Simulation summary

Task: estimate the r²SCAN+rVV10 result for La4O4Se3 (P-1, triclinic).
Answer: magnetization M 0.00 μB/atom

Q: What does r2SCAN give for GdTaNb3C5 (R3m)?
A: The shear modulus μ is 187 GPa and the modulus of elasticity is 454 GPa.

Task: estimate the r2SCAN result for Co3Th2Li (P63/mmc, hexagonal).
Answer: formation energy per atom 0.09 eV atom⁻¹

Task: estimate the HSE06+D3 result for Ag2HgI4 (I-4).
Answer: theoretical lowest direct bandgap 2.24 eV, theoretical density 6.27 g/cm^3 and E_compound − E_competing phases 1 meV atom⁻¹
Experiment gives it a density of 6.02 g/cm³. Experiment gives Ag2HgI4 (I-4) a band gap of 2.45 eV (nanostructure, diffuse reflectance).

Q: What does r²SCAN+rVV10 give for AgCaSb (Pnma, orthorhombic)?
A: The theoretical density is 6.08 g/cm^3, the E_compound − E_competing phases is 8 meV atom⁻¹ and the energy of cohesion is 3.52 eV atom⁻¹.

Task: estimate the r2SCAN result for Ru2ZnO6 (P42/mnm, tetragonal).
Answer: theoretical density 6.31 g/cm^3 and energy of cohesion 4.65 eV atom⁻¹

Q: What does r²SCAN+rVV10 give for VTi2KO6 (P-1, triclinic)?
A: The shear modulus μ is 30 GPa and the modulus of elasticity is 79 GPa.

Q: What does r2SCAN give for BiAg2SbS4 (R-3m, rhombohedral)?
A: The formation energy per atom is -0.25 eV atom⁻¹.

Q: What does r2SCAN give for AgTlS (Cmcm, orthorhombic)?
A: The formation energy per atom is -0.26 eV atom⁻¹.
When AgTlS (Pnma) is measured, the formation enthalpy is -72.91 kJ/mol (298 K, EMF).

Task: estimate the r2SCAN result for ZnGdSi (P-6m2, hexagonal).
Answer: maximum magnetic moment on an individual atom 7.18 Bohr magnetons, volume magnetization μ_0M 1.43 T, modulus of the electron spin polarization P(E_F) 16 % and energetic preference for ferromagnetism over the lowest-lying alternative ordering 8 meV per magnetic atom

Task: estimate the r2SCAN result for RhNiCr (Ama2, orthorhombic).
Answer: maximum magnetic moment on an individual atom 2.46 Bohr magnetons, volume magnetization μ_0M 0.00 T, modulus of the electron spin polarization P(E_F) 0.0 % and energetic preference for ferromagnetism over the lowest-lying alternative ordering -205.7 meV per magnetic atom

Task: estimate the r2SCAN result for NaAgHfF6 (P-6).
Answer: formation energy per atom -3.21 eV atom⁻¹

Q: What does PBE give for V2Pt (P63/mmc)?
A: The theoretical energy band gap is 0.00 eV.

Task: estimate the r2SCAN result for LiTiMnH6 (F-43m).
Answer: theoretical density 3.43 g/cm^3, E_compound − E_competing phases -9 meV atom⁻¹ and energy of cohesion 2.93 eV atom⁻¹

Q: What does r2SCAN give for orthorhombic AgCsCl2?
A: The shear modulus μ is 8 GPa and the modulus of elasticity is 21 GPa.

Task: estimate the r²SCAN+rVV10 result for PbTlRbTe3 (Cmcm, orthorhombic).
Answer: B_0 18 GPa

Q: What does r²SCAN+rVV10 give for KBiAs (C2/m)?
A: The magnetization M is 0.00 μB/atom.

Task: estimate the r2SCAN result for PdInSn2 (Cmce).
Answer: magnetization M 0.00 μB/atom

Task: estimate the PBE result for europium(III) oxybromide (P4/nmm, tetragonal).
Answer: formation energy per atom -2.44 eV atom⁻¹

Q: What does r²SCAN+U give for CrMnO3 (R3, rhombohedral)?
A: The formation energy per atom is -2.15 eV atom⁻¹.

Q: What does r²SCAN+U give for PdFe2O6 (P312, trigonal)?
A: The maximum magnetic moment on an individual atom is 3.94 Bohr magnetons, the volume magnetization μ_0M is 0.00 T and the energetic preference for ferromagnetism over the lowest-lying alternative ordering is -11 meV per magnetic atom.

Task: estimate the r2SCAN result for CaGe2 (I41/amd).
Answer: atomic volume 22.9 A^3/atom

Task: estimate the r2SCAN result for Co3WB2 (P6/mmm, hexagonal).
Answer: magnetization M 0.00 μB/atom

Q: What does r²SCAN, harmonic give for Cu2SrGeS4 (I-42m, tetragonal) (element: Cu)?
A: The r2SCAN rms vibrational amplitude of Cu per Cartesian direction at 298 K is 0.151 Å.

Q: What does PBEsol+DMFT at 600 K with a fixed double counting, paramagnetic give for Al8CuFe4 (I4/mmm, tetragonal) (double counting: fixed, kelvin: 600)?
A: The gap in the paramagnetic DMFT spectral function is 0.0 eV, the effective mass enhancement from dynamical mean-field theory is 1.3, the Sommerfeld parameter γ per f.u. in dynamical mean-field theory (DMFT) is 7.5 mJ/(mol K²), the maximum single-axis long-lived local moment of the paramagnetic phase from DMFT is 0.1 Bohr magnetons and the largest single-axis instantaneous local moment from dynamical mean-field theory is 1.60 Bohr magnetons.

Q: What does PBE give for Y3Ir4Ga4 (Immm)?
A: The atomic volume is 18.9 A^3/atom.

Task: estimate the r2SCAN result for AlBeU (C2/m, monoclinic).
Answer: theoretical density 9.20 g/cm^3, E_compound − E_competing phases 152 meV atom⁻¹, energy of cohesion 4.32 eV atom⁻¹ and DOS at E_F 0.71 per eV per atom

Task: estimate the r2SCAN result for NiTaB (Cmcm, orthorhombic).
Answer: theoretical density 12.63 g/cm^3, energy of cohesion 6.91 eV atom⁻¹ and DOS at E_F 0.33 per eV per atom

Task: estimate the HSEsol result for AgNaGeS3 (Cc, monoclinic).
Answer: theoretical lowest direct bandgap 2.59 eV and theoretical density 3.57 g/cm^3

Q: What does r²SCAN+rVV10 give for LuLi6Sb3 (R-3m, rhombohedral)?
A: The atomic volume is 19.1 A^3/atom.

Task: estimate the BEEF-vdW result for rock-salt LaN (Fm-3m).
Answer: magnetization M 0.00 μB/atom

Task: estimate the r2SCAN result for S4P2F12 (P-1, triclinic).
Answer: magnetization M 0.00 μB/atom